{"formula": "Co2Ta3V", "sg": "Fmm2", "xc": "optPBE-vdW", "volume per atom [Å^3/atom]": 15}
{"formula": "TaTiCo2", "sg": "Pmmm", "case": "P4/mmm order", "xc": "GGA-PBEsol", "volume per atom [Å^3/atom]": 13}
{"formula": "InGa3BP5", "sg": "R3m", "case": "-0.75% biaxial strain in the (11-20) plane", "xc": "GGA-PBEsol", "volume per atom [Å^3/atom]": 19}
{"formula": "Cs2HgNa2Sb2", "sg": "R-3m", "xc": "r²SCAN", "volume per atom [Å^3/atom]": 45}
{"formula": "AlSbSSe3", "sg": "P1", "xc": "HISS+SOC", "volume per atom [Å^3/atom]": 29}
{"formula": "MgHgSn2As4", "sg": "I-4", "xc": "r2SCAN50", "volume per atom [Å^3/atom]": 27}
{"formula": "CsNa2SbSe4", "sg": "I-42m", "xc": "mBEEF", "volume per atom [Å^3/atom]": 35}
{"formula": "NiAs-type MgTe", "sg": "P63/mmc", "case": "-1% uniaxial strain along [1-100]", "expt.": "unstrained MgTe (P63mc): volume = 32.42 Å³/atom (diffraction)", "xc": "HSE", "volume per atom [Å^3/atom]": 26}
{"formula": "C2H6N4Se2", "sg": "P21/c", "case": "at 4.5 GPa", "xc": "PET-MAD-S 1.6+D3(BJ) (machine-learned potential)", "remark": "doubtful: it relaxed to a cell whose proportions differ from the given one's by over 8%", "volume per atom [Å^3/atom]": 9}
{"formula": "Re2AlGaSi2", "sg": "I-4m2", "xc": "HSE", "volume per atom [Å^3/atom]": 13}
{"formula": "As2Ga2InP", "sg": "P3m1", "xc": "GFN1-xTB (tight binding)", "volume per atom [Å^3/atom]": 24}
{"formula": "Bi4Br3Ca4IO8", "sg": "Cm", "case": "-1.5% biaxial strain in the (010) plane", "xc": "MACE-MPA-0 (machine-learned potential)", "volume per atom [Å^3/atom]": 21}
{"formula": "HgMg4Se2Te3", "sg": "R3m", "case": "+0.8% uniaxial strain along [11-20]", "xc": "GGA-PBEsol", "volume per atom [Å^3/atom]": 31}
{"formula": "AgAl8Ni6Rh", "sg": "Cmmm", "xc": "PET-OMat-S (machine-learned potential)", "volume per atom [Å^3/atom]": 13}
{"formula": "Ga2Se3", "sg": "P61", "expt.": "Ga2Se3 (Cc): volume = 24.56 Å³/atom (diffraction)", "xc": "HSE", "volume per atom [Å^3/atom]": 26}
{"formula": "AlB2Fe2 MAB phase", "expt.": "volume = 9.28 Å³/atom (diffraction)", "xc": "GGA-PBEsol", "volume per atom [Å^3/atom]": 9}
{"formula": "Ti8Rh", "sg": "I4/mmm", "case": "at 12 GPa", "xc": "SOGGA11", "volume per atom [Å^3/atom]": 16}
{"formula": "GaAlSe2", "sg": "I4/mcm", "case": "+0.5% biaxial strain in the (001) plane", "xc": "SCAN+rVV10", "volume per atom [Å^3/atom]": 24}
{"formula": "alpha-B2O3", "sg": "P3121", "case": "started as P31", "expt.": "volume = 9.05 Å³/atom (diffraction)", "xc": "MACE-MPA-0 (machine-learned potential)", "volume per atom [Å^3/atom]": 10}
{"formula": "CrRh5", "sg": "P4/mmm", "case": "-2.4% uniaxial strain along [100]", "xc": "r²SCAN", "volume per atom [Å^3/atom]": 13}
{"formula": "GeLaMn", "sg": "P4/nmm", "case": "-2% uniaxial strain along [001]", "xc": "GGA-PBEsol", "volume per atom [Å^3/atom]": 20}
{"formula": "CrPd3", "sg": "I4/mmm", "case": "at 2.5 GPa", "xc": "GGA-PBEsol", "volume per atom [Å^3/atom]": 14}
{"formula": "BiGeSe2Y4", "sg": "Imma", "case": "-3% biaxial strain in the (001) plane", "xc": "PET-MAD-S 1.6 (machine-learned potential)", "volume per atom [Å^3/atom]": 25}
{"formula": "CLiNO", "sg": "R3m", "xc": "PET-MAD-S 1.6 (machine-learned potential)", "volume per atom [Å^3/atom]": 11}